Compound	Space group	Case	Theory	Remark	Net magnetic moment [μB/atom]	measured
GaFe	Pm$\bar{3}$m, cubic	-	PBEsol	-	0.34	-
rutile VO$_2$	-	udud magnetic order	r2SCAN	-	0.00	-
VMo$_3$S$_7$Se	P3m1, trigonal	in the unit cell of VSn$_3$S$_7$Se	TM	-	0.43	-
MnFe$_5$Al$_6$	P4/mmm, tetragonal	applied [110]–[001] shear of +2.25%	LAK	-	1.12	-
Co5Al	P-62m	-	r2SCAN	-	1.40	-
V$_3$S$_5$Se	P3m1, trigonal	-	HSE06+D3(BJ)	-	0.33	-
NpGa$_2$	Fd$\bar{3}$m, cubic	-	HSE06	-	1.40	-
CeTeF	P4/nmm, tetragonal	-	LDA	-	0.32	-
ScCr$_2$B$_6$	P6/mmm, hexagonal	-	LDA	-	0.23	-
MnRh$_2$WO$_8$	P2/m, monoclinic	-	HSE06	-	0.25	-
RuPd$_3$Co$_2$Si$_3$	Amm2, orthorhombic	-	PBEsol+SOC	-	0.21	-
Ta$_5$VCo$_{10}$	Immm, orthorhombic	+3% biaxial strain in (001), no Poisson relaxation	HSE06	-	0.95	-
RhCoHgAl	F-43m	on the lattice of RhCoZnAl	HSE06	-	0.00	-
KRuF$_6$	R$\bar{3}$, rhombohedral	-	DD-r2SCANH	-	0.38	-
C$_{20}$H$_{14}$MnS$_{10}$	P$\bar{1}$, triclinic	-	rVV10	-	0.07	-
BaCaMn$_4$As$_4$	Pm, monoclinic	biaxially strained by +1% in the (001) plane	r2SCAN	-	0.00	-
USb$_2$	P4/nmm, tetragonal	uniaxial [110] strain of +1%	PBEsol	-	0.00	-
Fe5Sn	P-3m1	-	MS-PBEl	-	2.07	-
UPSe	P4/nmm, tetragonal	-	HSE06	-	0.73	UPSe (I4/mmm): saturation moment per atom 0.3433 μB (5 K, spontaneous moment from easy-axis magnetisation)
MnGeSe$_4$	P2/m, monoclinic	(100)-layered antiferromagnetic order	v2-sregTM	-	0.00	-
MnCo$_2$InN	P4/mmm, tetragonal	-	PBEsol+SOC	-	0.50	-
ZrCuF$_6$	Fm$\bar{3}$m, cubic	in the unit cell of ZrAuF$_6$	LDA	-	0.12	-
C$_8$H$_{24}$Cl$_2$CuN$_4$O$_8$	P$\bar{1}$, triclinic	-	r2SCAN+D3(BJ)	-	0.02	-
Hf$_2$WTiO$_8$	C222, orthorhombic	-	optPBE-vdW	-	0.13	-
Fe2Mn3Pt	P-3m1	-1.2% biaxial strain in the (0001) plane	revTPSS	-	1.84	-
fct CoPt	-	uniaxial [001] strain of -0.5%	PBEsol	-	1.09	unstrained CoPt (P4/mmm): net moment 1.2 μB/atom
MnCoPd2	C2/m	-	rVV10	-	1.50	-
CrSn$_2$TaO$_8$	Immm, orthorhombic	-	r2SCAN	-	0.25	-
Re$_4$Fe$_2$PtPd$_3$	P4mm, tetragonal	in the unit cell of Re$_4$Fe$_2$PtNi$_3$	r2SCAN-L	-	0.36	-
UNiAs$_2$	P4/nmm, tetragonal	-	LDA+SOC	not the ground state	0.22	-
LaFeO$_3$	Pm$\bar{3}$m, cubic	in the unit cell of LaAlO$_3$	PBEsol	-	0.51	unstrained LaFeO3 (orthorhombic perovskite, Pnma): saturation moment per atom 0.0088 μB (single crystal, in a saturating field, weak ferromagnetic moment of canted antiferromagnet, bulk)
BaMnSb$_2$	P4/nmm, tetragonal	in the unit cell of SrMnSb$_2$	r2SCAN	-	0.00	-